Calculated properties

ordered Sn0.25Si0.75O2 in C2/m, No. 12 (uniaxial [010] strain of -1%) was studied in HSE06@PBE, where its calculated bandgap energy equals 5.48 eV.

Within SevenNet-l3i5 (machine-learned potential), W2Mo5 in C2/m is found to have an atomic volume of 16.0 Å3/atom.

Within DFT (PBE), PtCoNi2Ge2Si2 in Pm, No. 6 (-1% equibiaxial strain in (010)) is found to have a N(E) within ~0.2 eV of EF of 0.319 states/eV per atom, a strain energy of 1.040 meV atom⁻¹ and a mean in-plane normal stress in the tension-positive convention of -1.493 GPa.

La5Sb3 in P63/mcm was studied in DFT (PBE) (remark: doubtful: it includes the strain energy of another functional's geometry), where its enthalpy of formation equals -0.98 eV/atom. In experiments on it, the formation enthalpy is -853.7 kJ/mol (300 K, direct-reaction isoperibol calorimetry).